- InGaPAs (space group Pm, #6): DFT (r2SCAN) V/N 24.2 Å³/atom
- Ge6SSe3Te2 (space group Pm, #6): DFT-PBEsol E_f -0.18 eV/atom
- CdAs2O6 (space group P-31m, #162): MS2 (remark: doubtful: it includes the strain energy of another functional's geometry) E_f -1.41 eV/atom
- P2Se3, sheet, -1% uniaxial strain in its plane, at right angles to a shortest lattice vector: HSEsol theoretical electronic band gap 2.64 eV
- Hf2TiGeO8 (space group Cm, #8), (001) biaxial strain, ε = +0.5%: SevenNet-0 (machine-learned potential) energy relative to the unstrained structure 0.565 meV per atom, mean in-plane normal stress in the tension-positive convention 1.342 GPa
- LiHS (space group Pmc21, #26), under uniaxial strain of -2% in the [010] direction: DFT-PBEsol lattice parameter along the a axis 6.156 Å, b-axis length 3.786 Å, lattice parameter c 7.716 Å, ρ 1.478 g/cm3, mean nearest-neighbor separation 1.721 Å, shortest H nearest-neighbour distance 1.359 Å; vs experimental value: LiHS (Pmc21): a = 6.149, b = 3.938, c = 7.834 Å (diffraction, on the paper's own axes); unstrained LiHS (P42/mmc): density 1.38 g/cm³
- A15 Nb3Pt (space group Pm-3n): PET-OMat-S (machine-learned potential) V/N 17.6 Å³/atom; vs experimental value: volume 16.96 Å³/atom (diffraction)
- HfSiC2 (space group P3m1, #156): DFT (r2SCAN) (remark: doubtful) hole eff. mass (directional harmonic avg.) 2.973 m_0
- HfTiV2O8 (space group C222, #21): MACE-MPA-0 (machine-learned potential) (remark: without LO-TO splitting) highest Γ-point phonon frequency 762 cm^-1
- K2As2SnS6 (space group P-3, #147), using the Tl2As2SnS6 cell parameters: DFT (r2SCAN) theoretical electronic band gap 1.29 eV; vs experimental value: unstrained K2As2SnS6 (P-3): band gap 1.89 eV (powder, diffuse reflectance)
- InGaO3 (space group Cm, #8), -3.6% axial strain along [010] at fixed cross-section: DFT-PBE conduction-band effective mass 0.19 m_0
- Pb2SnTiO6 (space group P4mm): DFT-PBEsol lowest ω_opt(Γ) (< 0 if imaginary) -90.95 cm^-1, average electronic part of the relative permittivity 6.768, direction-averaged n(0) 2.602, birefringence (ne − no) -0.075